Computed values

Rh3In4 (R-3m), neutral In interstitial, 28-atom cell, Rh-rich; r2SCAN meta-GGA; ΔEf 1.85 eV
tetragonal Pd2ZrMg (#123); DFT (PBEsol); density of states N(E) averaged over approximately EF ± 0.4 eV 0.758 states/eV per atom
trigonal Bi2ZnO6 (#162), (10-10) facet, 9.5 Å thick film; HSE06 hybrid DFT; surface energy γ 1.39 J/m^2
L10 AuCu (P4/mmm); r2SCAN meta-GGA; crystallographic density Dx 14.86 g/cm^3; mean NN distance 2.696 Å; mean interatomic distance between gold and its 12 nearest neighbouring atoms 2.748 Å; vs experimental value: AuCu (tetra-auricupride, P4/mmm): density 15.03 g/cm³
trigonal Al2CuNi3Hf2 (#156), (11-20) facet, 4.1 Å thick film; HSE12s; computed band gap 0.00 eV
PtCuAl6 (Pmmm), neutral Al vacancy (site 2 of 3), 32-atom cell, from the pure elements; DFT (PBEsol); ΔEf 1.22 eV
cubic TiYF6 (#225); r2SCAN meta-GGA; degree of spin polarisation around EF 100 %; maximum atom-resolved spin moment 0.780 μB
rhombohedral ZnCo3 (#166), (10-10) facet, 5.1 Å thick film; DFT (PBEsol); net magnetic moment μ 1.19 μB per atom
monoclinic Ta4Zr2C5Si (#6), Mn_Ta (6-fold site), on 1 of 8 sublattice sites; r2SCAN meta-GGA; density of states N(E) averaged over approximately EF ± 0.4 eV 0.310 states/eV per atom; degree of spin polarisation around EF 6.36 %; total spin moment per cell 3.681 μB; maximum atom-resolved spin moment 3.712 μB
K2PdS2 (Cmc21), (010) surface, 5.7 Å film; HSE06 hybrid DFT; computed smallest valence-to-conduction band gap at the same k-point 2.442 eV
TaW2MoP4 (P3m1); HISS; density of states N(E) averaged over approximately EF ± 0.4 eV 0.316 states/eV per atom
cubic InCu4Gd (#216), neutral V_Gd, cell size N_atoms = 24; DFT (PBEsol) (remark: doubtful); total spin moment per cell 21.48 μB; maximum atom-resolved spin moment 6.812 μB
tetragonal Yb4H4Br3Cl (#107); r2SCAN meta-GGA; G_VRH 18.29 GPa; Young's modulus (Voigt–Reuss–Hill average) 43.55 GPa; E_mix (ref. YbHCl and YbHBr, both P4/nmm) 4.659 meV atom⁻¹; ν (Hill average) 0.190; longitudinal sound velocity vl (polycrystalline) 2.608 km/s; polycrystalline transverse sound velocity 1.613 km/s
trigonal Pt2SrO6 (#162), neutral V_O, cell size N_atoms = 27; r2SCAN meta-GGA; maximum host-atom displacement 0.205 Å
tetragonal RuCr8 (#139), (110) facet, 12.1 Å thick film; r2SCAN meta-GGA; work function 4.99 eV
rhombohedral SiBiTe3 (#148), freestanding sheet, 1-layer slab; sX-LDA; computed band gap 1.68 eV; vs experimental value: bulk SiBiTe3 (R-3): band gap 0.25 eV (infrared absorption edge)